| Compound | Space group | Theory | Calculated band gap [eV] | measured |
|---|---|---|---|---|
| C14H8S2 | No. 14 | hybrid DFT (HSE06) | 3.4 | optical gap 3.25 eV (powder, absorption edge in diffuse reflectance) |
| AgNi4Zn5 | No. 123 | DFT (r2SCAN) | 0.0 | - |